Calculated properties

formula & symmetry & system & functional & remark & calculated E_g [eV] & experimental value \\
\hline
Ga2Zn2YLa & P-3m1 & - & optB88-vdW & - & 0.00 & - \\
Sn4AgAuPdCo & Cm & - & HISS & - & 0.00 & - \\
In6PdCa & P4/mmm & - & r²SCAN & - & 0.00 & - \\
Ag2PbGeO4 & I222 & P = 16 GPa & mTASK & - & 1.40 & - \\
Co3B & I-42m & - & HSE06 & - & 0.00 & Co3B (Pnma): band gap = 0 eV (a metal, no gap) \\
Sr5SSe4 & Immm & on the lattice of Ba5SSe4 & PBEsol & - & 2.28 & - \\
Al6AsP5 & Cm & uniaxial [001] strain of +2% & LDA & - & 1.40 & - \\
MoO3 & Cmcm & biaxially strained by +1.6% in the (100) plane & ωB97X & - & 5.93 & unstrained MoO3 (Pnma): band gap = 2.9 eV (direct) \\
Pb4CdS5 & I4/mmm & uniaxial [100] strain of +1% & PBEsol & - & 0.38 & - \\
Heusler Co2MnSi & Fm-3m & under biaxial strain of +2.4% in the (001) plane, other dimensions fixed & PBEsol+SOC & - & 0.00 & unstrained Co2MnSi (full-Heusler, Fm-3m): band gap = 0 eV (metallic, no gap) \\
TiNbNi2Al4 & Pmm2 & - & HSE06 & - & 0.00 & - \\
1:2 ordered perovskite Ta2MgBa3O9 & - & P = 9 GPa & HISS & - & 5.79 & - \\
Al2BiLaO6 & P4/mmm & - & r2SCAN+rVV10 & - & 3.44 & - \\
MgGeO3 & R3 & -1.2% biaxial strain in the (0001) plane & HSE06 & - & 4.83 & unstrained MgGeO3 (Pbca): optical gap = 5.68 eV (polycrystal, 295 K, diffuse reflectance) \\
In6Mg2N & Fm-3m & - & HSE06 & - & 0.00 & - \\
Ga2NiIr2Zr3Mg & Amm2 & - & HSE06 & - & 0.00 & - \\
ZrGeO4 & I41/a & under biaxial strain of -1.5% in the (001) plane, other dimensions fixed & HSEsol & - & 5.88 & - \\
MnCaAsH & P4/nmm & - & HSE06 & - & 0.00 & - \\
ScCdMgN & P21/m & Pm ordered phase, 56% dissimilar pairs & HISS & - & 0.00 & - \\
high quartz (SiO2) & - & - & LMBJ & - & 9.02 & SiO2 (amorphous): band gap = 8.9 eV (approximate) \\
AlGd3 & P4mm & - & HSE06 & not the ground state & 0.00 & - \\
C6H8Te4 & P1 & P = 4 GPa & MN12-SX & - & 1.09 & - \\
In4AlPBi4 & Imm2 & - & SCAN+rVV10 & - & 0.00 & - \\
CS2 & P42/mnm & P = 1 GPa & HSE06+D3 & - & 3.67 & - \\